Simulation summary

HISS gives monoclinic AlB2As3 in No. 8 a calculated bandgap of 1.2 eV.
DFT-HSE06 gives cubic Ba3GeO5 in No. 215 a calculated bandgap of 3.9 eV.
MGGAC gives rhombohedral LaZnAsO in No. 166 a calculated bandgap of 1.5 eV. Measurements on LaZnAsO (phase not stated) find a band gap of 1.5 eV (approximate).
HSEsol predicts that LaLuO3 in Pnma (+1% uniaxial strain along [100]) has a calculated bandgap of 6.2 eV. In experiments on unstrained LaLuO3 (perovskite, Pnma), the optical gap is 5.6 eV.
DFT-PBEsol gives hexagonal Hf4ZnInN2 in No. 187 a calculated bandgap of 0.0 eV.
DSH predicts that monoclinic CuCdAlS3 in No. 8 (+1% equibiaxial strain in (001)) has a calculated bandgap of 2.7 eV.
DFT-HSE06 predicts that orthorhombic V6MoRh in No. 65 has a calculated bandgap of 0.0 eV.
DFT-HSE06 predicts that reidite (ZrSiO4) (pressurized to 10 GPa) has a calculated bandgap of 6.1 eV. Experiment gives ZrSiO4 (body-centred tetragonal, I41/amd) at ambient pressure a band gap of 6.5 eV (approximate).
RS-DDH predicts that α-Ga2O3 in No. 167 (under uniaxial strain of +4.5% in the [1-100] direction, other dimensions fixed) has a calculated bandgap of 4.7 eV. In experiments on unstrained Ga2O3 (α, corundum, R-3c), the band gap is 5.1 eV.
PBE0 gives rhombohedral CdZnSSe in No. 160 (-1.5% [0001] uniaxial strain) a calculated bandgap of 2.4 eV. In experiments on Cd0.5Zn0.5S0.5Se0.5 (wurtzite, P63mc), the band gap is 2.45 eV (film, 300 K, optical transmission).
DFT-HSE06 predicts that orthorhombic BeHg2Te3 in No. 36 has a calculated bandgap of 1.2 eV.
HISS predicts that orthorhombic RuPtO4 in No. 65 (remark: doubtful: the run may have ended in a false, metastable or unconverged electronic or spin state) has a calculated bandgap of 0.5 eV.
vdW-DF3-opt2 predicts that cubic Ga4P3As in No. 215 (keeping the Ga4P3Sb lattice) has a calculated bandgap of 0.7 eV. Measurements on GaP0.75As0.25 (alloy, F-43m) find a band gap of 2.12 eV (300 K, indirect, single-crystal epitaxial film, optical measurement).
DD-RSH-CAM gives sphalerite-type CdTe (under uniaxial strain of +1% in the [111] direction, other dimensions fixed) a calculated bandgap of 1.5 eV. In the lab, unstrained CdTe (cubic, F-43m) shows a band gap of 1.45 eV.
DFT-HSE06 predicts that monoclinic BAl2N3 in No. 9 (+2% equibiaxial strain in (100)) has a calculated bandgap of 4.1 eV.
RS-DDH predicts that monoclinic RbK3Zn2Se4 in No. 8 has a calculated bandgap of 3.8 eV.
DFT-HSE06 gives Sr2PdPtGe6 in Amm2 a calculated bandgap of 0.0 eV.
DFT-HSE06 gives cubic Hg3Se2Cl2 in No. 199 a calculated bandgap of 2.9 eV. Experimentally, it has a band gap of 3.2 eV.
SCAN gives tetragonal TiPdNi2Ge2 in No. 99 a calculated bandgap of 0.0 eV.
TASK gives monoclinic AlGaTeSe2 in No. 8 a calculated bandgap of 1.0 eV.
DFT-HSE06 gives rhombohedral LaY3O6 in No. 146 a calculated bandgap of 5.7 eV.
DFT-r2SCAN gives rhombohedral MgZn3O4 in No. 166 (pressurized to 8 GPa) a calculated bandgap of 2.4 eV. In experiments on Mg0.25Zn0.75O (alloy, wurtzite, P63mc), the band gap is 3.8 eV (film, 300 K, optical absorption).
DD-r2SCANH+SOC predicts that trigonal LaTiBiO6 in No. 149 (keeping the LaZrBiO6 lattice) has a calculated bandgap of 3.6 eV.
DFT-HSE06 gives orthorhombic Ti3Mg5 in No. 47 (keeping the Ti3In5 lattice) a calculated bandgap of 0.0 eV.